According to PET-OMAD-S (machine-learned potential), trigonal ordered TiMo$_{0.5}$W$_{0.5}$SeS (P3m1, no. 156) (superlattice period 1 + 1) has a shear modulus (Hill average) of 102.0 GPa, a Young's modulus (Hill average) of 253.9 GPa, an elastic constant C11 of 247.5 GPa, an elastic constant C12 of 99.02 GPa, an elastic constant C13 of 125.0 GPa and an elastic constant C33 of 318.8 GPa.
According to DFT (LDA), Co$_2$Ir$_2$PtRu (Pm) (1/1 SL) has a volume of 12.8 Å³/atom.
At the PBE+D3(BJ) level, a nanosheet of ZnSnSe$_2$ (bilayer, 180° twist, Se on top of Se) shows a binding energy of the two layers of 0.208 J/m².
At the r2SCAN+rVV10 level, a nanosheet of Bi$_2$SSe$_2$ (parallel bilayer, Se-on-S stacking) shows an electron affinity of 5.07 eV.
According to PET-OMat-S (machine-learned potential), In$_2$CuAgSe$_2$S$_2$ (C2) (1/1 SL) has a volume of 25.2 Å³/atom.
According to PBE+D3, a nanosheet of Sb$_2$SeTe$_2$ (remark: doubtful: it includes the strain energy of another functional's geometry) has a formation energy of -0.09 eV/atom.
At the rVV10 level, MoWSe$_2$S$_2$ (P$\bar{6}$m2) (2/2 SL) shows a density of 6.977 g/cm³, a mean distance to the nearest neighbour of 2.504 Å, a lattice constant a of 3.279 Å, a lattice constant c of 12.83 Å, a mean distance from Se to its 3 nearest neighbours of 2.554 Å and a mean distance from S to its 3 nearest neighbours of 2.455 Å.
At the DFT-PBEsol level, PdAg (P3m1) (4/4 SL) (remark: doubtful) shows a density of states within about 0.4 eV of the Fermi level of 0.884 states/eV per atom.
According to DFT-PBE, ordered W$_{0.5}$Mo$_{0.5}$N (P6$_3$/mmc) has a calculated band gap of 0.00 eV.
At the PBE+D3(BJ) level, a nanosheet of ZrSeTe (parallel bilayer, Se-on-Te stacking) shows a density of states within about 0.2 eV of the Fermi level of 0.251 states/eV per atom and a binding energy of the two layers of 0.300 J/m².
When Ir (Fm-3m) is measured, the volume is 14.15 Å³/atom (diffraction). According to MACE-MPA-0 (machine-learned potential), fcc Ir (Fm$\bar{3}$m) has a volume of 14.3 Å³/atom.
At the rev-vdW-DF2 level, a nanosheet of VTe$_2$ (parallel-stacked bilayer with Te in the hollow position) shows a work function of 5.18 eV.
At the PET-OMat-S (machine-learned potential) level, Ni3SeS (P3) (3 + 3 superlattice) shows a shear modulus (Hill average) of 45.56 GPa, a Young's modulus (Hill average) of 120.9 GPa, a Poisson's ratio (Hill average) of 0.327, a longitudinal speed of sound in a polycrystal of 5.148 km/s, a transverse speed of sound in a polycrystal of 2.612 km/s and an elastic Debye temperature of 359.2 K.
According to PW91, PdCoFe (P3m1) has a density of states within about 0.4 eV of the Fermi level of 1.155 states/eV per atom, a spin polarisation near the Fermi level of -57.68 % and a largest spin moment on one atom of 2.722 μB.
At the DFT-PBE level, TiHfN (P$\bar{4}$2$_1$m) (2/2 SL) shows a volume of 14.1 Å³/atom.
At the DFT-r2SCAN level, a sheet of SnSe2 (two layers, parallel, Se over Se) shows an ionization potential of 6.31 eV.